| Compound | Space group | System | experimental value | Theory | Result |
|---|---|---|---|---|---|
| Si | - | - | volume = 20.02 Å³/atom (diffraction) | RPBE | volume 21 Å³/atom |
| CGeSiSn | P4̄m2 | - | - | PBE | lattice constant a 3.697 Å; lattice constant c 10.95 Å |
| Ge₄Si₂Ta₃ (001) | C2 | 20.0 Å thick layer | - | optB86b-vdW | work function 4.5 eV |
| C₂MoTa (112̄0) | P6̄m2 | 4.4 Å thick layer | - | PBEsol | surface energy 3.4 J/m2 |